Computed values

crystal; symmetry; case; functional; V/N [A^3/atom]; observed
zinc metagermanate (ZnGeO₃); C2/m, monoclinic; -; rigid-ion Morse (force field); 10.6; -
intermetallic Co₂HfV; P4/mmm, tetragonal; -; DFT-PBEsol; 13.5; -
La₂TeSeHF; Imm2, orthorhombic; -; DFT-PBEsol; 21.3; -
Lu₄TeS₅; Pm, monoclinic; -; DFT-r2SCAN; 25.4; -
In₃Zn₃Ag₃Ti₂Zr; Cmm2, orthorhombic; -; MACE-MPA-0 (machine-learned potential); 18.2; -
intermetallic TaCr₂; Fd3̄m, cubic; -; DFT-HSE06; 13.5; TaCr2 (P63/mmc): volume = 14.11 Å³/atom (diffraction)
YGa₂Ge₂ (yttrium gallium germanide); P3̄m1, trigonal; -; DFT-r2SCAN; 21.1; -
Cd₂AsP₃; C2, monoclinic; -; DFT-r2SCAN; 23.1; -
LaAu₂Si₂ (lanthanum gold silicide); I4/mmm, tetragonal; -; TM; 19.0; volume = 19.15 Å³/atom (diffraction)
zinc(II) selenide (ZnSe); Fm3̄m, cubic; +2% biaxial strain in the (001) plane; DFT-PBEsol; 18.8; unstrained ZnSe (F-43m): volume = 22.55 Å³/atom (diffraction)
CdHgZn₂S₄ (cadmium mercury zinc sulfide); Cm, monoclinic; at 6 GPa; DFT-HSE06; 21.0; -
CdI2-type hafnium(IV) selenide; -; +0.5% uniaxial strain along [0001]; PET-OMat-S+D3(BJ) (machine-learned potential); 24.4; -
CaAl2Te4; P4/nbm; -; DFT-r2SCAN; 32.0; -
τ-manganese aluminum; P4/mmm, tetragonal; -1% uniaxial strain along [100]; DFT-PBEsol; 12.7; -
AuAl; P63/mmc; -; PET-OMat-S (machine-learned potential); 18.9; -
Ga₂AlK₃Sb₃H₃; Cm, monoclinic; -; DFT (LDA); 24.0; -
PbCd3Se2S2; C2; -; DFT-PBEsol; 28.2; -
intermetallic WRu₃AlGa; I4/mmm, tetragonal; -; HSE12s; 13.7; -
Ag₂LiRhH₆ (silver lithium rhodium hydride); P3̄m1, trigonal; -; DFT-PBEsol; 11.7; -
intermetallic Nb₂Pd₃; Immm, orthorhombic; -; vdW-DF2; 17.4; -
ZrSe; Cmcm; -; DFT-PBEsol; 19.3; -
In₂PSb; Cm, monoclinic; -; vdW-DF-cx; 30.6; -
CrFeCoSi (chromium iron cobalt silicide); F4̄3m, cubic; -; DFT-PBEsol; 10.8; -
intermetallic MoAg₂; R3̄m, rhombohedral; -; BEEF-vdW; 17.3; -